Calculated properties

In experiments on CdSe (P63mc), the band gap is 1.75 eV (n-type). We ran LDA on CdSe [P4_2/mnm] ([110]–[001] shear strain: +1.2%) and found that its computed minimum direct band gap is 0.422 eV.

When KMgSb [P4/nmm] is calculated with evGW0@r²SCAN, the computed minimum direct band gap is 2.377 eV.

We ran GGA-PBEsol on CsAgPo [P4/nmm] (+2% biaxial strain in the (001) plane) and found that its computed minimum direct band gap is 0.407 eV.

When BeZnTe2 [R3m] (+1.2% isotropic strain within the (0001) plane) is calculated with mBEEF, the computed minimum direct band gap is 2.394 eV.

We ran HISS on RbLiTeCl6 [P312] and found that its computed minimum direct band gap is 4.283 eV, its Hill shear modulus is 5.84 GPa, its Hill-averaged Young's modulus is 15.25 GPa, its elastic constant C11 is 24.66 GPa, its elastic constant C12 is 10.68 GPa and its elastic constant C13 is 8.59 GPa.

Experiment gives unstrained MgSiO3 (enstatite, Pbca) a band gap of 8.8 eV (300 K, normal-incidence specular reflectance). When MgSiO3 post-perovskite [Cmcm] (+2% uniaxial strain along [010], other dimensions held) is calculated with HSE06, the computed minimum direct band gap is 6.749 eV.

When GeInSbSe [P3m1] (lattice fixed to that of GeGaSbSe) is calculated with r²SCAN+D3(BJ), the computed minimum direct band gap is 0.588 eV.

When ordered Sc0.5Al0.5N [P-4m2] (P = 3 GPa) is calculated with B3LYP, the computed minimum direct band gap is 4.725 eV.

When ordered GeS1.5Se0.5 [Pm] is calculated with rev-vdW-DF2 (remark: doubtful: the gap is so narrow that the bands may be crossed or inverted), the computed minimum direct band gap is 0.208 eV.

When unstrained CdS (cubic, F-43m) is measured, the band gap is 2.5 eV (298 K). We ran GGA-PBEsol on cubic CdS [F-43m] ([001]–[110] shear strain: +4.5%) and found that its computed minimum direct band gap is 0.916 eV.

When LiHgBr3 [C2/m] (-1% biaxial strain in the (001) plane) is calculated with HSE06+D3(BJ), the computed minimum direct band gap is 3.031 eV, the energy relative to the unstrained structure is 0.524 meV/atom and the average of the two in-plane principal stresses (tension taken as positive) is -0.308 GPa.

We ran r²SCAN0 on Rb4Au4Se2TeS [Imm2] (P = 4 GPa) and found that its computed minimum direct band gap is 3.950 eV.

When NaSrTeI [R3m] (lattice fixed to that of NaCaTeI) is calculated with PBEsol0, the computed minimum direct band gap is 4.009 eV.

We ran OFR2 on sinoite (Si2N2O) (+1.6% isotropic strain within the (100) plane) and found that its computed minimum direct band gap is 4.778 eV.

When Al3NPAs [Imm2] ((001)-plane biaxial strain: -3%, cell clamped out of plane) is calculated with vdW-DF3-opt2 (remark: doubtful: the gap is so narrow that the bands may be crossed or inverted), the computed minimum direct band gap is 0.225 eV.

We ran HSE06 on CdHgSeTe [Pm] ([001] axis strained uniaxially by +1.6%) and found that its computed minimum direct band gap is 0.488 eV, its energy relative to the unstrained structure is 1.165 meV/atom and its applied uniaxial stress (σ > 0 for tension) is 0.733 GPa.

When Cs2GaCl5 [I4mm] is calculated with AM05, the computed minimum direct band gap is 3.614 eV.

We ran r²SCAN-L on NaIF6 [R-3] and found that its computed minimum direct band gap is 4.284 eV.

Measurements on unstrained BAs (zinc blende, F-43m) find a smallest direct gap of 4.12 eV (300 K, spectroscopic ellipsometry). When zinc-blende BAs ([110]–[001] shear strain: +5.4%) is calculated with GFN1-xTB (tight binding), the computed minimum direct band gap is 2.553 eV.

When Sb4Se3 [Pnma] (P = 0.5 GPa) is calculated with vdW-DF-cx, the computed minimum direct band gap is 1.005 eV.

When Y6TeO12 [R-3] is calculated with HSEsol, the computed minimum direct band gap is 5.141 eV.

When LaScCu2O4 [P-3m1] (lattice fixed to that of YScCu2O4) is calculated with WC, the computed minimum direct band gap is 2.172 eV.

We ran r²SCAN0 on MgTiIrAl [F-43m] (+1.6% biaxial strain in the (001) plane) and found that its computed minimum direct band gap is 2.638 eV.

When NaY2AgSe4 [P2/m] is calculated with DD-r²SCANH, the computed minimum direct band gap is 3.290 eV.